First-principles data

MS-PBEl gives hexagonal Mg-Sc-Cu compound Mg₃Sc₃Cu₂ (P6̄2m) a volume of 21 Å³/atom.
PBEsol gives CaPd2Au4 (I4/mmm) a volume of 18 Å³/atom.
r2SCAN predicts that chalcopyrite CuGaSe₂ (at 2 GPa) has a volume of 21 Å³/atom. Experimentally, CuGaSe2 (I-42d) at ambient pressure has a volume of 21.76 Å³/atom (293 K, diffraction).
PBEsol gives V2S3 (R-3c) a volume of 15 Å³/atom.
PET-OMat-S+D3(BJ) (machine-learned potential) predicts that orthorhombic magnesium zinc oxide Mg₃ZnO₄ (Pmmm) has a volume of 9 Å³/atom.
GFN1-xTB (tight binding) predicts that trigonal GeSn₆C (P3m1) (+2.4% biaxial strain in the (0001) plane) has a volume of 27 Å³/atom.
vdW-DF3-opt1 gives hexagonal Ta-Ni compound Ta₄Ni₃ (P6/mmm) a volume of 14 Å³/atom.
MACE-MPA-0 (machine-learned potential) gives CrNi2Ag (P4/mmm) (at 5 GPa) a volume of 13 Å³/atom.
BEEF-vdW predicts that monoclinic Sr-Ag-Sn compound Sr₂AgSn₃ (Cm) has a volume of 30 Å³/atom.
r2SCAN gives monoclinic strontium lead tin oxide Sr₂PbSnO₆ (P2₁/c) (at 12 GPa) a volume of 13 Å³/atom.
PBEsol predicts that Tl2Au2Se3S (Amm2) has a volume of 26 Å³/atom.
MACE-MPA-0 (machine-learned potential) gives trigonal Cd₃Mn₃Se₄Te₂ (P3m1) (remark: not the ground state) a volume of 30 Å³/atom.
PBEsol+D3 gives InGa2P3 (I-4m2) (-1.2% biaxial strain in the (001) plane) a volume of 21 Å³/atom.
LDA predicts that cubic magnesium scandium iridium germanide MgScIrGe (F4̄3m) has a volume of 15 Å³/atom.
PET-OMat-S (machine-learned potential) gives orthorhombic V-Ta-Sn compound V₂TaSn (Cmcm) a volume of 17 Å³/atom.
PET-MAD-S 1.6 (machine-learned potential) predicts that tetragonal La-Sc-Rh-Zn compound LaSc₂RhZn₂ (I4mm) has a volume of 20 Å³/atom.
PBEsol gives rhombohedral potassium beryllium phosphide K₄BeP₂ (R3̄m) a volume of 31 Å³/atom. Measurements on it find a volume of 32.36 Å³/atom (diffraction).
HSE03 predicts that Mn2AuGe (P4/mmm) has a volume of 17 Å³/atom.
PET-OMat-S (machine-learned potential) predicts that orthorhombic Ta-W compound Ta₃W₅ (Cmmm) has a volume of 17 Å³/atom.
PET-OMat-S (machine-learned potential) gives cubic cesium sodium yttrium chloride Cs₂NaYCl₆ (Fm3̄m) a volume of 32 Å³/atom. In experiments on it, the volume is 30.97 Å³/atom (diffraction).
r2SCAN+SOC predicts that cubic La-Ag-Cu compound La₂AgCu (Fm3̄m) has a volume of 26 Å³/atom.
BEEF-vdW gives orthorhombic RbHS (Cmcm) (+2% biaxial strain in the (001) plane) a volume of 29 Å³/atom.
PBEsol predicts that tetragonal Zr-Ag-Al compound Zr₂AgAl (P4/mmm) has a volume of 19 Å³/atom.
r2SCAN predicts that trigonal Zn₃SSe₂ (P3m1) has a volume of 22 Å³/atom.